First-principles data

When a (110) surface slab of MnNi2Al3 (thickness ~8 Å, In replacing the outermost Al atoms) is calculated with DFT (r2SCAN), the work function is 4.19 eV.
When the (110) surface of Pb3Sn3SeTe5 in P2/m (7.7 Å film) is calculated with mBEEF, the ionization potential is 5.07 eV.
We ran DFT (r2SCAN) on pyrite-type MgO2 and found that its lattice constant a is 4.826 Å. Experiment gives MgO2 (Pa-3) a = 4.839 Å (nanostructure, powder XRD matched to a JCPDF card).
When a (101)-oriented CoAuSn4 surface in P4/mmm (7.4 Å thin film) is calculated with DFT (r2SCAN), the density of states within about 0.2 eV of the Fermi level is 0.498 states/eV per atom.